{"formula": "Na₄Ag₂I₅Cl", "sg": "#12", "xc": "AM05", "calculated lowest direct bandgap [eV]": 2.554}
{"formula": "Sc₅MnPd₄ intermetallic", "sg": "#123", "case": "FM ordering", "xc": "MS0", "magnetic moment [μ_B/atom]": 0.20}
{"formula": "gold indium antimonide (Au₄In₃Sb)", "sg": "#65", "xc": "PET-OMat-S (machine-learned potential)", "atomic volume [A^3/atom]": 23.7}
{"formula": "Na6Si2O7", "sg": "P2/c", "case": "+2% biaxial strain in the (001) plane", "xc": "evGW0@PBEsol", "calculated band gap [eV]": 6.35}
{"formula": "Mg₂SiO₄ (magnesium orthosilicate)", "sg": "#12", "xc": "TPSS", "strong-absorption onset (α = 10 μm⁻¹) [eV]": 5.781, "reflectivity R(λ = 589 nm) [%]": 8.438, "real refractive index (589 nm)": 1.819, "Im(ñ) at 589 nm": 0.000, "real refractive index (193 nm)": 2.066, "Im(ñ) at 193 nm": 0.209, "experimental value": "Mg2SiO4 (olivine): refractive index 1.651 (at 589 nm, mean index)"}
{"formula": "Zr₂VCu₃ intermetallic", "sg": "#123", "xc": "r²SCAN", "atomic volume [A^3/atom]": 15.6}
{"formula": "LuCuNiGe2", "sg": "I-4m2", "xc": "HSE06", "remark": "doubtful: it includes the strain energy of another functional's geometry", "enthalpy of formation [eV per atom]": -0.58}
{"formula": "Au₅Al intermetallic", "sg": "#123", "xc": "HSE06", "remark": "doubtful: it includes the strain energy of another functional's geometry", "enthalpy of formation [eV per atom]": -0.14}
{"formula": "Rb₂Al₂Se₃S", "sg": "#6", "xc": "PBEsol", "atomic volume [A^3/atom]": 33.6}
{"formula": "TaMn₂In intermetallic", "sg": "#123", "xc": "HSE06", "density of states N(E) averaged over approximately EF ± 0.2 eV [states/eV per atom]": 0.249, "spin polarisation in the vicinity of the Fermi level [%]": -30.72, "maximum spin magnetic moment on a single atom [μ_B]": 3.523}
{"formula": "NaCa3Ta4N8", "sg": "R-3m", "case": "+1.5% uniaxial strain along [11-20]", "xc": "PBEsol", "density of states N(E) averaged over approximately EF ± 0.4 eV [states/eV per atom]": 0.299, "strain-induced change in total energy [meV per atom]": 3.024, "uniaxial stress (+ tensile, − compressive) [GPa]": 5.596}
{"formula": "manganese copper antimonide (MnCu₅Sb)", "sg": "#123", "xc": "SCAN", "magnetic moment [μ_B/atom]": 0.61}
{"formula": "TiAgAl₃ intermetallic", "sg": "#156", "case": "under 5 GPa", "xc": "PBEsol", "atomic volume [A^3/atom]": 17.0}
{"formula": "W₄NbMo₅ intermetallic", "sg": "#123", "case": "in the Ta₄NbMo₅ lattice", "xc": "LDA", "remark": "doubtful", "density of states N(E) averaged over approximately EF ± 0.2 eV [states/eV per atom]": 0.629}
{"formula": "hafnium lead oxide (HfPbO₄)", "sg": "#65", "xc": "PBEsol", "Debye temperature (elastic) [K]": 394.9}
{"formula": "Ba₃Sc₂Cu₂O₅S₂", "sg": "#139", "case": "(110) plane strained biaxially by -0.5%", "xc": "HSE06", "calculated band gap [eV]": 2.98, "experimental value": "unstrained Ba3Sc2Cu2O5S2 (I4/mmm): band gap 3.27 eV (powder, diffuse reflectance)"}
{"formula": "COSe", "sg": "#160", "case": "(101̄0) plane strained biaxially by +3%", "xc": "rVV10", "strain-induced change in total energy [meV per atom]": 2.736, "mean in-plane stress (negative in compression) [GPa]": 0.579}
{"formula": "Co3Pt2Fe3", "sg": "R-3m", "xc": "HSE06", "magnetic moment [μ_B/atom]": 2.11}
{"formula": "strontium tungsten selenide (SrW₂Se₆)", "sg": "#12", "xc": "LDA", "remark": "doubtful: it includes the strain energy of another functional's geometry", "enthalpy of formation [eV per atom]": -0.57}
{"formula": "scandium gallium chloride (ScGaCl₆)", "sg": "#5", "xc": "HSE06+BSE", "Eb (lowest direct exciton) [eV]": 1.406, "spectral position of the lowest-energy bright exciton [eV]": 3.583, "strong-absorption onset (α = 10 μm⁻¹) [eV]": 3.474, "reflectivity R(λ = 589 nm) [%]": 10.98, "real refractive index (589 nm)": 1.991}
{"formula": "barium palladium oxide (BaPd₂O₃)", "sg": "#65", "xc": "PET-OMat-S (machine-learned potential)", "atomic volume [A^3/atom]": 16.8}
{"formula": "HgTcF6", "sg": "C2/m", "case": "+3.38% shear strain between [001] and [010]", "xc": "r2SCAN+D3(BJ)", "mean nearest-neighbour distance [Å]": 1.961, "minimum first-shell distance around F [Å]": 1.856, "longest center-to-vertex distance in the F coordination polyhedron [Å]": 1.948}
{"formula": "cobalt platinum arsenide (CoPtAs)", "sg": "#129", "case": "in the CoNiAs lattice", "xc": "r²SCAN", "density of states N(E) averaged over approximately EF ± 0.2 eV [states/eV per atom]": 0.243}
{"formula": "C16H4Cl4P4", "sg": "P-1", "case": "at 1.5 GPa", "xc": "HISS", "calculated band gap [eV]": 0.00}